Simulation summary

Na2PdGeO4 [P-3m1] by PBEsol => V/N 14 Å3/atom
FePt [R$\bar{3}$m, rhombohedral], (0001) biaxial strain, ε = -3% by PBEsol (remark: not the ground state) => V/N 13 Å3/atom [expt.: unstrained FePt (P4/mmm): volume = 13.80 Å³/atom (diffraction)]
WS3 [Pm-3m] by PET-OMAD-S (machine-learned potential) => V/N 25 Å3/atom
SnGe$_3$Si$_2$N$_8$ [Pm, monoclinic] by CHGNet 0.3.0 (machine-learned potential) => V/N 13 Å3/atom
SiGe [P-3m1], +0.8% biaxial strain in the (11-20) plane by PBE => V/N 22 Å3/atom
tetrataenite (FeNi), (110) biaxial strain, ε = +2% by LDA => V/N 10 Å3/atom [expt.: unstrained FeNi (P4/mmm): volume = 11.49 Å³/atom (diffraction)]
Ni$_3$PtSi$_4$ [Pm, monoclinic] by PBE => V/N 13 Å3/atom
Hf3Si3N8 [R3] by PBEsol => V/N 11 Å3/atom
Zn$_5$SSe$_2$Te$_2$ [R3m, rhombohedral] by optB88-vdW => V/N 26 Å3/atom
MoReTe4 [P-6m2], at 2 GPa by rVV10 => V/N 26 Å3/atom
AlIn$_2$AsSb$_2$ [P3m1, trigonal], (0001) biaxial strain, ε = +1% by r2SCAN+rVV10 => V/N 31 Å3/atom
hexagonal DyMn6GaGe5 [#187] by PBE => V/N 15 Å3/atom
Heusler MnCo2Si [Fm-3m] by PBEsol => V/N 11 Å3/atom [expt.: volume = 11.09 Å³/atom (diffraction)]
CuAg$_6$Co$_5$ [P3m1, trigonal], (10$\bar{1}$0) biaxial strain, ε = -2.4% by MACE-MPA-0 (machine-learned potential) => V/N 14 Å3/atom
Si2GeSn [P3m1] by r²SCAN => V/N 24 Å3/atom
CaGeCrO$_4$ [Pnma, orthorhombic] by PBE+U => V/N 14 Å3/atom